Simulation summary

1. C54-titanium disilicide, (010) surface, 4.1 Å film: PW91 electron work function 4.47 eV [experiment: TiSi2 (Fddd): work function = 3.95 eV]
2. CrB-type calcium monosilicide (#63), (001) surface, 7.7 Å film: r2SCAN meta-GGA electron work function 3.53 eV
3. Cu3Au-type VPt3, (111) surface, 9.0 Å film: DFT (PBE) electron work function 5.22 eV
4. vanadium diselenide (#164), two-dimensional (2D) nanosheet, 1 layer: vdW-DF-cx (remark: not the ground state) electron work function 5.05 eV [experiment: VSe2 (P-3m1): work function = 5 eV (film, 1 layer, 300 K, synchrotron photoemission)]
5. intermetallic TiRu2Cu (#123), (110) surface, 4.3 Å film: PW91 electron work function 4.13 eV
6. boron arsenide (#194), two-dimensional (2D) nanosheet, 4 layers: rev-vdW-DF2 electron work function 5.13 eV
7. VCoSi (Pnma), (100) surface, 11.9 Å film: DFT (PBEsol) electron work function 4.95 eV
8. ZrTaCN (#160), (11-20) surface, 4.8 Å film: DFT (PBE) electron work function 3.65 eV